Calculated properties

With r2SCAN meta-GGA, we obtain for the (10-11) face of Ce3AlTiS7 (cerium aluminum titanium sulfide) (P63) (terminated by AlS over a half layer of S, a half layer of S and Ce, from the bulk band edges) an electron affinity of 3.61 eV. Calculations on the (201) surface of VMoO5 (P4/n) (ending in O over O (out of VO2), VO (out of VO2) and O, from the bulk band edges) with HSE06 hybrid DFT yield an electron affinity of 4.81 eV. Calculations on the (001) face of double perovskite Ca2MgWO6 (terminated by a half layer of Ca2O2 over 2 O, from the bulk band edges) with r2SCAN meta-GGA yield an electron affinity of 1.15 eV. With HSE06 hybrid DFT, we obtain for the (100) face of BaSn(AsO4)2 (C2/m) (terminated by O over O, from the bulk band edges) an electron affinity of 5.10 eV. With HSE06 hybrid DFT, we obtain for the (010) face of Ba2Ge2Te5 (Pna21) (terminated by Te over Ge, Te, Ba, Ba and Te, from the bulk band edges) an electron affinity of 3.68 eV. With r2SCAN meta-GGA, we obtain for the (11-20) face of ordered Mg0.2Zn0.8O (P3m1) (terminated by MgZn4O5 over MgZn4O5, from the bulk band edges) an electron affinity of 4.43 eV. Experiment gives Mg0.2Zn0.8O (P63mc) an electron affinity of 3.7 eV (film, UPS and UV-vis Tauc gap). Calculations on the (110) face of Cd2ZnTe2Se (Cmc21) (terminated by ZnSe over CdTe, from the bulk band edges) with HSE06 hybrid DFT yield an electron affinity of 4.05 eV. With r²SCAN+U, we obtain for the (10-2) face of Cu2CoB2O6 (P21/c) (terminated by O over O and Cu2CoBO2, from the bulk band edges) an electron affinity of 4.52 eV. With HSE06 hybrid DFT, we obtain for the (100) face of CsOH·3H2O (P21/c) (terminated by Cs over O, from the bulk band edges) an electron affinity of 0.07 eV. Calculations on the (100) surface of Sr2Mn2O5 (Pbam) (ending in half a plane of O over O and SrO, from the bulk band edges) with r²SCAN+U yield an electron affinity of 3.75 eV. With r2SCAN meta-GGA, we obtain for the (010) face of B-type Gd2O3 (terminated by Gd2O3 over Gd2O3, from the bulk band edges) an electron affinity of 0.73 eV. Experiment gives Gd2O3 (Ia-3) an electron affinity of 2.5 eV. With HSE06 hybrid DFT, we obtain for the (010) surface of CaZnO2 (Pna21) (ending in O over CaZn, O, O and CaZnO, from the bulk band edges) an electron affinity of 1.83 eV. With r²SCAN+rVV10, we obtain for the (001) surface of Ba3P2 (I-42d) (ending in 2 Ba over 2 P, from the bulk band edges) an electron affinity of 2.49 eV. With HSE06 hybrid DFT, we obtain for the (101) surface of Ga2SbP (I-42d) (ending in half a plane of Sb over Ga, from the bulk band edges) an electron affinity of 3.24 eV. With r²SCAN+rVV10, we obtain for the (010) surface of C8H8BF2LiN2O4 (P21/m) (ending in O (out of ON) over O, C, LiBF2, C, O, ON, C, 2 H, C, C, 2 H, 2 H, C, C, 2 H, C, ON, O, C, LiBF2, C, O, ON and C, from the bulk band edges) an electron affinity of 4.49 eV. With HSE06 hybrid DFT, we obtain for the (0001) surface of Ba3ZnRu2O9 (P63/mmc) (ending in half a plane of Zn over 3 O, from the bulk band edges) an electron affinity of 2.84 eV. With HSE06 hybrid DFT, we obtain for the (001) surface of SrSnS2 (P21/c) (ending in S over Sn, from the bulk band edges) an electron affinity of 2.57 eV. Calculations on the (241) face of ordered Mg0.75Zn0.25O (Cmmm) (terminated by Mg3ZnO4 over Mg3ZnO4, from the bulk band edges) with HSE06 hybrid DFT yield an electron affinity of 1.05 eV. With HSE06 hybrid DFT, we obtain for the (010) face of InSb(P2O7)2 (Pna21) (terminated by O over O and PO, from the bulk band edges) an electron affinity of 5.85 eV. Calculations on the (101) face of ZrCuSiAs-type LaZnAsO (terminated by La over ZnO, from the bulk band edges) with HSE06 hybrid DFT yield an electron affinity of 1.68 eV. Calculations on the (010) face of Ca2ZrS4 (calcium zirconium sulfide) (Pbam) (terminated by S over Zr, from the bulk band edges) with r2SCAN meta-GGA yield an electron affinity of 4.62 eV. With r²SCAN+rVV10, we obtain for the (10-11) face of K4CdCl6 (potassium cadmium chloride) (R-3c) (terminated by Cl over a half layer of K and K, from the bulk band edges) an electron affinity of 1.51 eV. Calculations on the (10-10) face of YCrTeO6 (P-31c) (terminated by Cr (out of CrTe) over a half layer of O, a half layer of O, Te (out of CrTe) and Y2O4, from the bulk band edges) with r²SCAN+U yield an electron affinity of 2.62 eV. Calculations on the (001) face of CHKN2 (P212121) (terminated by H (out of CNH) over N, KC, N, K, N, CN (out of CNH) and H, from the bulk band edges) with HSE06 hybrid DFT yield an electron affinity of 0.14 eV.